Computed values

hybrid DFT (HSE06) run on Bi4GeTe7 (space group P-3m1), Ca_Bi center (site 2 of 2), 1 out of 12 finished: calculated widest gap in the density of states around E_F = 0.912 eV, calculated E_gap (HOMO-LUMO) = 0.000 eV; vs experiment: undoped Bi4GeTe7 (P-3m1): band gap = 0.21 eV (powder, temperature dependence of resistivity in the intrinsic region)
DFT (r2SCAN) run on ordered MgPbSe1.5Te0.5 (space group P1), (010) surface, 8.3 Å slab finished: VBM depth below vacuum = 5.05 eV
BEEF-vdW run on NbFe2 (space group Fd-3m), neutral Nb-on-Fe antisite, 24-atom cell finished: average DOS within approximately ±0.4 eV of the Fermi level = 1.333 states/eV per atom, spin polarisation of the electronic states near the Fermi level = -3.70 %, net magnetic moment of the simulation cell (spin only) = 21.2 μ_B, maximum atom-resolved spin moment = 1.755 μ_B
hybrid DFT (HSE06) run on ordered Ta0.4Nb0.6Ru (space group P2/m), Hf_Ta center, 1 out of 6 (remark: doubtful: the cell isn't fully relaxed) finished: average DOS within approximately ±0.4 eV of the Fermi level = 0.274 states/eV per atom
BEEF-vdW run on Pd5Zn4Zr (space group P4/mmm) (remark: doubtful: it includes the strain energy of another functional's geometry) finished: ΔH_f = -0.54 eV/atom
hybrid DFT (HSE06) run on BaSr2Ru3O9 (space group R3m) (remark: doubtful: it includes the strain energy of another functional's geometry) finished: ΔH_f = -1.83 eV/atom
optB88-vdW run on MoNi2Pt (space group I4/mmm), neutral V_Mo center, 32-site supercell, all Δμ = 0 relative to the elemental phases (remark: doubtful: it includes the strain energy of another functional's geometry) finished: formation energy = 0.74 eV
hybrid DFT (HSE06) run on ordered SrSe0.8Te0.2 (space group I4/m), (001) surface, 12.6 Å slab finished: VBM depth below vacuum = 5.06 eV
OFR2 run on CoNi3Al4 (space group Pmmm), Cd substituting for Al (next to 4 Co and 4 Ni), 1 in 16 finished: average DOS within approximately ±0.4 eV of the Fermi level = 0.530 states/eV per atom
DFT-PBEsol run on molybdenite (MoS2) (space group P63/mmc), Ce_Mo center, 1 out of 8 finished: calculated widest gap in the density of states around E_F = 0.248 eV, calculated E_gap (HOMO-LUMO) = 0.000 eV
DFT (r2SCAN) run on GeIrTi (space group P-62c), neutral V_Ir center (10-fold site), 36-site supercell, all Δμ = 0 relative to the elemental phases finished: formation energy = 2.68 eV
AM05 run on InSb (space group Cmcm), Mn_In center (site 1 of 2), x_Mn = 16.7% finished: average DOS within approximately ±0.4 eV of the Fermi level = 0.456 states/eV per atom, spin polarisation of the electronic states near the Fermi level = -7.21 %, net magnetic moment of the simulation cell (spin only) = 4.594 μ_B, maximum atom-resolved spin moment = 4.136 μ_B
MS1 run on CoGaMnPt (space group F-43m), (110) surface, 8.4 Å slab finished: average DOS within approximately ±0.2 eV of the Fermi level = 0.389 states/eV per atom, spin polarisation of the electronic states near the Fermi level = 12.00 %, maximum atom-resolved spin moment = 3.964 μ_B
DFT-PBEsol run on Ge7S2SeTe4 (space group Cm), Bi substituting for Te (site 4 of 4), 1 in 12 (remark: doubtful: the cells may differ in a second way, such as a distortion that only some of them made, so their differences needn't come from the stated change) finished: substitutional energy = 1.17 eV
revTPSS run on WGe2 (space group I4/mmm), Hf substituting for W, 1 in 9 (remark: doubtful: it includes the strain energy of another functional's geometry) finished: substitutional energy = -1.11 eV
DFT-PBEsol run on ordered NaGaS0.5Se1.5 (space group C2), neutral V_Ga center, periodic cell with 48 atoms finished: mean outward displacement of first-shell atoms from the defect site = -0.257 Å, max. displacement of host atoms = 1.687 Å
optPBE-vdW run on CaCoGe2Pd (space group I-4m2), neutral V_Ge center, periodic cell with 25 atoms finished: average DOS within approximately ±0.4 eV of the Fermi level = 0.705 states/eV per atom, spin polarisation of the electronic states near the Fermi level = -8.57 %, net magnetic moment of the simulation cell (spin only) = 1.073 μ_B, maximum atom-resolved spin moment = 0.758 μ_B
DFT (r2SCAN) run on TiPdNiSn (space group F-43m) finished: average DOS within approximately ±0.4 eV of the Fermi level = 0.603 states/eV per atom
DFT (r2SCAN) run on AuFe2Pd8, film with its surfaces parallel to the (001) planes, slab thickness of about 12 Å, indexed in the ordered cell, Pd atoms nearest the surface replaced with Cu finished: magnetization M = 0.80 μB per atom
hybrid DFT (HSE06) run on BeGeN2 (space group Pna21), (100) surface, 5.1 Å slab finished: calculated lowest direct bandgap = 3.340 eV; vs experiment: bulk BeGeN2 (Pmc21): band gap = 4.9 eV (powder, diffuse reflectance)
HSEsol run on MoNb2Ru (space group P4/mmm) finished: average DOS within approximately ±0.4 eV of the Fermi level = 0.318 states/eV per atom
DFT-PBEsol run on Ag4BaZn4 (space group I4/m), (101) surface, 8.1 Å slab finished: work function = 3.73 eV
hybrid DFT (HSE06) run on Al4IrNi2Rh (space group P4/mmm) finished: average DOS within approximately ±0.2 eV of the Fermi level = 0.286 states/eV per atom
DFT-PBEsol run on O3PtSr (space group R-3), (10-11) surface, 9.2 Å slab finished: electron affinity (EA) = 4.86 eV